crystal	symmetry	system	method	remark	result	measured
SrCe6O12	R-3	-	r2SCAN meta-GGA	-	modulus of rigidity 54 GPa; E 144 GPa	-
orthorhombic Cu4 Se1 Te5	Pmmn, #59	(2 0 1) surface plane	r2SCAN meta-GGA	-	specific surface energy 0.3 J m⁻²	-
tetragonal Cs1 Rh6 Te2	P4/mmm, #123	-	r²SCAN+rVV10	-	formation energy -0.3 eV/atom	-
hexagonal Nd1 Ni4 Th1	P6/mmm, #191	(20-23) surface plane, spin-unpolarized	DFT (PBEsol)	-	specific surface energy 1.5 J m⁻²	-
tetragonal As1 Ca3 Te1	I4/mmm, #139	-	r2SCAN meta-GGA	-	modulus of rigidity 30 GPa; E 72 GPa	-
Sc2Hf3Ir3Cu2Sn2Sb3	P3m1	-	HSE06 hybrid DFT	-	calculated band gap Eg 0.0 eV	-
orthorhombic H2 O15 Zr8	Pmm2, #25	-	r2SCAN meta-GGA	-	net magnetic moment μ 0.0 μB per atom	-
La2FeInO6	P21/c	-	HSE06 hybrid DFT	-	net magnetic moment μ 0.0 μB per atom	-
tetragonal Cs2 H6 K1 Y1	P4/mmm, #123	-	r2SCAN meta-GGA	-	mean atomic volume 20 Å³ per atom	-
triclinic Be1 Ca7 La16 O48 Sn8	P1, #1	-	HSE06 hybrid DFT	-	calculated smallest direct gap 5.70 eV; crystallographic density Dx 6.15 g/cc; energy above the lowest-energy combination of other phases 46 meV/atom	-
tetragonal As2 Fe42 Si13 W1	I4mm, #107	-	r2SCAN meta-GGA	-	mean atomic volume 11 Å³ per atom	-
monoclinic Sr2CaWO6	-	-	r²SCAN+U, scaled to measurement	-	r²SCAN+U emission energy Eem of Mn²⁺ 1.79 eV	-
monoclinic PdP2 (palladium diphosphide)	C2/c, #15	-	HSE06 hybrid DFT	-	calculated smallest direct gap 1.44 eV; crystallographic density Dx 5.57 g/cc; energy above the lowest-energy combination of other phases -205 meV/atom	density = 5.631 g/cm³ (monoclinic, single crystal, X-ray density, single-crystal X-ray diffraction)
monoclinic Cd2 Cs2 O3	P2_1/m, #11	-	r²SCANh	-	calculated band gap Eg 2.1 eV	-
trigonal Cu1 La1 Ni1 Si2 Th1	P3m1, #156	(10-12) surface plane, spin-unpolarized	r2SCAN meta-GGA	-	specific surface energy 1.3 J m⁻²	-
ScTiCo2Si2	Pmn21	(011) surface	r2SCAN meta-GGA	-	specific surface energy 1.8 J m⁻²	-
orthorhombic Bi1 Ir1 K1 O6	Imm2, #44	-	r2SCAN meta-GGA	-	site magnetic moment (max.) 0.94 μB; magnetisation μ0M 0.00 T; energy advantage of parallel spin alignment over the best alternative arrangement -36 meV per magnetic atom	-
cubic F6 K3 Lu1	Ia-3, #206	-	r²SCAN+rVV10	-	modulus of rigidity 13 GPa; E 34 GPa	-
monoclinic Ni1 Pt3 Si4	P2_1/m, #11	-	r2SCAN meta-GGA	-	net magnetic moment μ 0.0 μB per atom	-
Ga4Sb3As	P-43m	-	r²SCAN+rVV10	-	net magnetic moment μ 0.0 μB per atom	-
orthorhombic Co1 Mn8 Ni1 Pt6	Ama2, #40	-	r2SCAN meta-GGA	-	mean atomic volume 14 Å³ per atom	-
hexagonal Bi2 Pd2 Pt1 Sb1	P6_3/mmc, #194	-	r²SCAN+rVV10	-	K0 116 GPa	-
rhombohedral LiB (lithium monoboride)	R-3m, #166	-	r²SCAN+D4	-	mean atomic volume 11 Å³ per atom	-
tetragonal Cu3PSe4 (copper selenophosphate)	I-42m, #121	-	r2SCAN meta-GGA	-	mean atomic volume 20 Å³ per atom	Cu3PSe4 (Pmn21): volume = 20.45 Å³/atom (diffraction)
triclinic Ba5 Nb2 O17 Rb3 Ti1 V1	P1, #1	-	r2SCAN meta-GGA	-	self-trapping energy for holes 1.29 eV; depth of the in-gap state of the self-trapped hole 2.59 eV	-
hexagonal Al3 Ba1 La4 Si7	P-6m2, #187	-	r2SCAN meta-GGA	-	modulus of rigidity 43 GPa; E 108 GPa	-
orthorhombic Hf1 N1 Sc1	Cmmm, #65	O as a dilute alloying solute	r2SCAN meta-GGA	-	heat of solution of oxygen on the nitrogen sublattice -6.46 eV; heat of solution of oxygen on the nitrogen sublattice at the solubility limit 0.55 eV; volume change per O atom substituting for N -0.7 Å^3	-
monoclinic Co1 O6 Si2	C2, #5	-	r²SCAN+U	-	mean atomic volume 14 Å³ per atom	-
rhombohedral Pb2O3 (lead sesquioxide)	R-3, #148	-	HSE06 with spin-orbit coupling	-	minimum direct gap minus fundamental gap from HSE06 with spin-orbit coupling 0.43 eV; spin–orbit lowering of the HSE06 gap Eg 0.07 eV	-
triclinic Ba7 Ca8 Li1 O32	P1, #1	-	PBE0	the magnetic order is undecided	net magnetic moment μ 0.0 μB per atom	-
trigonal As1 Be3 Li1 Te3 Zn1	P3m1, #156	-	r2SCAN meta-GGA	-	modulus of rigidity 29 GPa; E 74 GPa	-
monoclinic Ba1 Be1 Ge1 O4	P2_1/c, #14	(0 1 1) surface plane	r2SCAN meta-GGA	-	specific surface energy 0.8 J m⁻²	-